Simulation summary

- Zn4Sn3GeN8 (P1, No. 1): DFT (PBEsol) volume 12.8 Å³/atom
- CeLiGe (P63/mmc, No. 194): hybrid DFT (HSE06) (remark: doubtful: the run may have ended in a false, metastable or unconverged electronic or spin state) volume 21.3 Å³/atom
- AgZnIn (F-43m, No. 216): PET-OMAD-S (machine-learned potential) volume 20.7 Å³/atom
- ScZn3InO6 (R3m): r²SCAN+D3(BJ)-ATM volume 12.4 Å³/atom
- zirconium tetrachloride (I-42m, No. 121): rVV10 volume 30.2 Å³/atom; vs observed: ZrCl4 (P2/c): volume 27.82 Å³/atom (diffraction)
- bct silicon (I4/mmm, No. 139): DFT-LDA volume 20.9 Å³/atom; vs observed: Si (Fd-3m): volume 20.02 Å³/atom (298 K, diffraction)
- AgAlO2 (Pna21), -1.2% biaxial strain in the (001) plane: DFT (PBEsol) volume 12.4 Å³/atom; vs observed: unstrained AgAlO2 (Pna21): volume 12.73 Å³/atom (diffraction)
- RhPt2Zn (C2/m, No. 12): DFT (PBEsol) volume 14.1 Å³/atom
- La2GaAl2Ge (P-6m2, No. 187), +0.5% biaxial strain in the (0001) plane: hybrid DFT (HSE06) volume 24.1 Å³/atom
- Sn6Se5Te (C2/m, No. 12): BLYP volume 31.3 Å³/atom
- antiperovskite Sr3SnO: DFT-LDA volume 25.5 Å³/atom
- MgCuZn2Se4 (I-42m, No. 121): DFT (PBEsol) volume 22.6 Å³/atom
- CaAu2Si2 (I4/mmm, No. 139): MACE-MPA-0 (machine-learned potential) volume 19.4 Å³/atom; vs observed: volume 18.70 Å³/atom (diffraction)
- V2Al2Zn (P-1, No. 2): DFT (r2SCAN) volume 14.2 Å³/atom
- RuAl2 (I4/mmm), +2.25% uniaxial strain along [001]: AM05+SOC volume 13.8 Å³/atom
- Ta3TiN2 (P3m1, No. 156): PET-OMat-S (machine-learned potential) volume 13.2 Å³/atom
- Ga8P4As3Sb (P3m1, No. 156): DFT-LDA volume 21.6 Å³/atom
- RbLiPdF6 (P312, No. 149): DFT (r2SCAN) volume 16.2 Å³/atom
- Rb2NaInBr4 (P2/m): r²SCAN+rVV10+SOC volume 35.3 Å³/atom
- NbTiC2 (P4/mmm, No. 123): DFT (PBEsol) volume 10.5 Å³/atom
- Ti4Mn (I4/m): hybrid DFT (HSE06) volume 15.6 Å³/atom
- TiPdRhGa (I-4m2): SOGGA volume 14.0 Å³/atom
- YRh3Ga2 (P6/mmm, No. 191): rev-vdW-DF2 volume 16.9 Å³/atom
- CaMg2Al2 (I4/mmm, No. 139): HSE12s volume 24.2 Å³/atom